Simulation summary

[PBE] TeMoO6 (#99) (remark: without LO-TO splitting): highest phonon wavenumber at q = 0 (without LO–TO splitting) = 916 1/cm
[LDA] TiAl (#187), under biaxial strain of -1% in the (0001) plane: lowest optical phonon frequency at Γ (imaginary shown as negative) = 188.7 1/cm
[optB88-vdW] ordered GeS0.5Se0.5 (#31), at 1.5 gigapascals: average volume per atom = 22.7 Å³ per atom
[MACE-MPA-0 (machine-learned potential)] HgGeSb2 (#160): K0 = 41 GPa
[vdW-DF-cx] SrRuO3 (Imma): computed band gap = 0.00 eV; vs measured: SrRuO3 (phase not stated): band gap = 0 eV (metallic, no gap)
[r2SCAN] Ba3AsPO8 (#160), ε_[0001] = +3%, uniaxial: harmonic average of the effective mass of holes over crystal directions = 2.848 mₑ, energy relative to the unstrained structure = 4.545 meV atom⁻¹, uniaxial stress σ (positive in tension) = 3.282 GPa
[PET-MAD-S 1.6 (machine-learned potential)] melilite-type Sr2MgGe2O7, ε_[001] = -0.5%, uniaxial: energy relative to the unstrained structure = 0.134 meV atom⁻¹, uniaxial stress σ (positive in tension) = -0.567 GPa
[LDA] NiPS3, nanosheet, +1.5% equibiaxial in-plane strain (remark: doubtful): lowest optical phonon frequency at Γ (imaginary shown as negative) = 122.3 1/cm
[r2SCAN] Pd (#225): average volume per atom = 15.0 Å³ per atom; vs measured: volume = 14.71 Å³/atom (diffraction)
[PBE] KMnI3 (#194): average volume per atom = 39.7 Å³ per atom
[PBEsol] PtPdSi2 (#11), under biaxial strain of -1% in the (010) plane: average volume per atom = 14.6 Å³ per atom
[r2SCAN] CdGeNAs (#156): average volume per atom = 19.4 Å³ per atom